Eu2Cu6P5 (I4/mmm): calculated and measured properties

Lattice constant c
- calculated, PBE+U: 24.8 Å
- measured: 24.613 Å (293 K, diffraction)

Lattice constant a
- calculated, PBE+U: 4.077 Å
- measured: 4.074 Å (293 K, diffraction)

Volume
- calculated, r2SCAN meta-GGA: 15.31 Å³/atom
- calculated, PBE+U: 15.85 Å³/atom
- measured: 15.72 Å³/atom (293 K, diffraction)